First-principles data

DFT-r2SCAN predicts that hcp zinc metal (uniaxially strained by -2% along [0001]) has an atomic volume of 14.2 Å^3/atom. In experiments on unstrained Zn (P63/mmc), the volume is 15.21 Å³/atom (diffraction).
PET-OMAD-S+D3(BJ) (machine-learned potential) gives Mg2Zn5O7 in R3m, No. 160 (under 8 GPa) an atomic volume of 11.0 Å^3/atom.
MACE-MPA-0 (machine-learned potential) gives ZrWC2 in R-3m, No. 166 an atomic volume of 11.5 Å^3/atom.
DFT-PBE predicts that InGa2N3 in Cm (-2% biaxial strain in the (100) plane) has an atomic volume of 12.8 Å^3/atom.